Calculated properties

Calculations on L12 ZrAl3 with DFT (r2SCAN) yield a V/N of 17 A^3/atom. As measured, ZrAl3 (I4/mmm) has a volume of 17.26 Å³/atom (diffraction).
Calculations on CaCoCl5 (C2/c) with DFT (PBEsol) yield a V/N of 22 A^3/atom.